Simulation summary

Compound; Symmetry; Case; Theory; Remark; Theoretical band gap Eg [eV]; observed
Al₄Fe₃Pt; P4/mmm; -; PBEsol+DMFT; -; 0.00; -
ScInTe3; Cmc21; -; LDA; -; 0.36; -
ScAlO3; Pm-3m; -; r²SCAN; -; 1.82; -
Cd₂HgSSe₂; P1; -; LDA; -; 0.00; -
cubic perovskite silver tantalate; -; -; GW (G0W0@r²SCAN); -; 2.90; -
V4CrMn; P4/mmm; (110) surface, 8.1 Å film; LDA; -; 0.00; -
germania (GeO₂); Pnma; (1 0 0) facet, 9.7 Å thick; GGA-PBEsol; -; 2.53; bulk GeO2 (rutile, P42/mnm): band gap = 4.68 eV (10 K, optical absorption)
Rh₃Ta; -; (111)-oriented slab, thickness ≈ 11 Å; HSE; -; 0.00; -
ordered W₀.₄Mo₀.₆S₂; Cm; two-dimensional (2D) nanosheet, 2L; rVV10; -; 1.13; W0.4Mo0.6S2 (alloy, P63/mmc): optical gap = 1.83 eV (film, 5.2 nm, A exciton peak in optical transmission)
CsFS₂Th; P2₁/m; (0 1 0) facet, 8.4 Å thick; GGA-PBEsol; -; 2.35; -
Rh₂Ti; -; (010)-oriented slab, ~8 Å thick, outermost Rh replaced by Ni; HISS; -; 0.00; -
silver aluminium selenide (AgAlSe₂); P3m1; (112̄0) facet, 5.6 Å thick; r²SCAN; doubtful: the cells may differ in a second way, such as a distortion that only some of them made, so their differences needn't come from the stated change; 2.03; bulk AgAlSe2 (I-42d): band gap = 2.55 eV
AgCuZn2; R-3m; (11-20) surface, 4.1 Å film; vdW-DF-C09; -; 0.00; -
NbPd₃Zr₄; P4/mmm; (1 1 0) facet, 12.0 Å thick; r²SCAN+D3(BJ); -; 0.00; -
MgPSe3; R-3; -; HSE06+D3; -; 3.08; -
Ag₃Au₂Cu₂; Cmmm; -; HSE; -; 0.00; -
Cu₃NaS₂Te₂Zr; Cmm2; -; DD-RSH-CAM+SOC; -; 2.60; -
Ba₃CaMg; Cmcm; -; SCAN+rVV10; -; 0.00; -
Li3TaO4; C2/m; -; HSE; -; 4.06; Li3TaO4 (alloy, Fm-3m): band gap = 4.65 eV
Cl₄O₃SU₂; R3m; -; HISS+SOC; -; 3.44; -
AsRuSe; P2₁; (1 0 0) facet, 11.2 Å thick; HSE; -; 0.60; -
Au₅Cu₆Pt; Immm; (0 0 1) facet, 11.8 Å thick; GGA-PBEsol; -; 0.00; -
rock-salt gallium nitride; Fm3̄m; (1 1 0) facet, 10.5 Å thick; GGA-PBEsol; -; 0.00; bulk GaN (hexagonal, P63mc): band gap = 3.36 eV (300 K)
ordered Sc₂Te₀.₇₅Se₂.₂₅; C2; -; HSE; -; 1.20; -
NaLi3O4; Cm; -; GGA-PBEsol; -; 2.04; -
Mn3Sn; -; (10-10) film, about 9 Å thick, with Pt for the outermost Sn; HSEsol; -; 0.00; -
CaGe₂O₈Pb₃; C2; -; GGA-PBEsol; -; 2.88; -
Fe5PtPd3Ni; P4mm; (110) surface, 7.5 Å film; HSE; -; 0.00; -
Al₂CS; I4̄2d; (1 1 0) facet, 8.9 Å thick; r²SCAN; -; 1.36; -
Fe₂MnNi₃; P4/mmm; -; HSE; -; 0.00; -
Fe₃NiPt₂; P4/mmm; (1 1 0) facet, 11.2 Å thick; GGA-PBEsol; -; 0.00; -
Pd₆Sb₂Si; P6̄2m; (101̄0) facet, 12.1 Å thick; HSE; -; 0.00; -